Computed values

Task: estimate the r2SCAN+rVV10 result for 2H-molybdenum ditelluride [P63/mmc].
Answer: enthalpy of formation -0.3 eV atom⁻¹
Measurements on MoTe2 (P21/m) find a formation enthalpy of -84 kJ/mol (powder, 298.15 K, quoted from O'Hare and Hope).